First-principles data

With B3LYP, we obtain for yttrium orthochromite (space group R-3c, #167) a theoretical smallest direct gap of 4.478 eV and a largest spin moment on one atom of 2.366 μB. When YCrO3 (Pnma) is measured, the ordered moment is 2.45 μB (for Cr, at 12 K, by neutron diffraction, on a powder).
Calculations on Ba<sub>3</sub>GeSe<sub>4</sub> (space group P4/mmm, #123) with LDA yield a theoretical smallest direct gap of 1.240 eV.